First-principles data

## Ge₂SiSn (11-20) (P3m1), H-capped slab of thickness 6.1 Å
optB88-vdW results
ionization energy: 5.18 eV

## C₆Si₅Ti (P3m1), neutral point defect Hᵢ, supercell of 48 atoms
PBEsol results
greatest distance moved by any host atom: 0.146 Å

## Ge3Si3N8 (R-3m), C substituting for N (next to 2 Ge and 2 Si), 1 in 16
r2SCAN results
substitution energy: 3.72 eV

## Si₃Sn (100) (C2/m), H-capped slab of thickness 13.2 Å
PBEsol results
EA: 3.85 eV

## CSTiW (P-6m2), neutral point defect Va_S (next to 6 W), 32-atom simulation cell, with respect to the elemental phases
MACE-MPA-0 (machine-learned potential) results
formation enthalpy: 2.09 eV

## Pb₂SSe (11-20) (R-3m), t_film = 10.8 Å
revPBE results
computed minimum direct band gap: 0.251 eV
experimental value: bulk PbS0.5Se0.5 (alloy, Fm-3m): band gap 0.33 eV (300 K)

## GeHfO₈TiZr (I-4)
HSE06 results
computed energy band gap: 4.86 eV

## N₃Nb₂Ti (010) (Cmcm), t_film = 22.9 Å
r2SCAN results
mean nearest-neighbour distance: 2.157 Å
slab thickness d between the centres of the outermost atoms: 21.69 Å
separation of the closest pair of atoms: 2.093 Å

## elemental sulfur (001) (Pm-3m), t_film = 20.3 Å
PBE results
remark: doubtful: the cells may differ in a second way, such as a distortion that only some of them made, so their differences needn't come from the stated change
work function Φ: 5.87 eV
experimental value: S (Fddd): work function 5.4 eV

## TiZrO4 (I-4m2)
PBEsol results
average ε_∞: 5.604
zero-frequency electronic refractive index (directional average): 2.367
double refraction (n_e − n_o): -0.154
experimental value: TiZrO4 (Pbcn): refractive index 2.2 (film, at 500 nm)

## Cu2SnBi (P-6m2), (11-20) surface, 6.4 Å film
PBEsol results
E_surf: 0.82 J/m²

## Al₆TaTi (Cmmm), neutral point defect Va_Al (site 1 of 3), 32-atom simulation cell, with respect to the elemental phases
PBEsol results
formation enthalpy: 2.37 eV

## Pt2GeSi (P21/m), (010) surface, 5.5 Å film
PBEsol results
mean nearest-neighbour distance: 2.403 Å
slab thickness d between the centres of the outermost atoms: 3.873 Å
separation of the closest pair of atoms: 2.353 Å

## HfZrO4 (P21/m), (010) surface, 7.1 Å film
PBEsol results
EA: 2.30 eV

## TiSnS3Se (P3m1), neutral S vacancy (site 2 of 3), 24-atom cell
PBE+D3(BJ) results
mean radial shift ⟨Δr⟩ of the defect's first neighbours (negative if inward): 0.261 Å
greatest distance moved by any host atom: 0.264 Å

## Ca3Sr (Pm-3m), (111) surface, 12.9 Å film
r2SCAN results
mean nearest-neighbour distance: 3.951 Å
slab thickness d between the centres of the outermost atoms: 10.03 Å
separation of the closest pair of atoms: 3.928 Å

## Ga₄Ni₃ (001) (C2/m), t_film = 13.7 Å
r2SCAN+rVV10 results
E_surf: 1.50 J/m²

## Cd2Hg6SSeTe6 (Pm)
MACE-MPA-0+D3(BJ) (machine-learned potential) results
volume: 33.2 Å³/atom

## Al₂Cu₃Ru₃ (R-3m), neutral point defect Va_Cu (next to 2 Cu and 6 Ru), supercell of 32 atoms
LDA results
near-Fermi-level density of states (DOS, window half-width ≈ 0.4 eV): 0.729 states/eV per atom

## AgCu₅I₆ (Pm), point defect Te_I (site 1 of 6), doped with 16.7% tellurium
PBE results
lattice constant a: 7.571 Å
b lattice parameter: 4.294 Å
c-axis length: 10.80 Å
average bond length at the dopant site (4 nearest neighbors): 2.565 Å
relative change in volume per atom: -1.538 %

## BaSrCuO2Br (R3m), (11-20) surface, 4.1 Å film
PBE results
ionization energy: 3.16 eV

## HfO₄V (Cmmm), neutral point defect Hf_V, supercell of 24 atoms
PBE results
mean radial shift ⟨Δr⟩ of the defect's first neighbours (negative if inward): 0.102 Å
greatest distance moved by any host atom: 0.112 Å

## InN₆Sc₅ (C2/m)
PBE results
direction-averaged hole mass m_h (harmonic mean): 0.511 m_0

## AlAs₃In₂ (100) (I-4m2), t_film = 8.5 Å
RPBE+D3 results
EA: 3.87 eV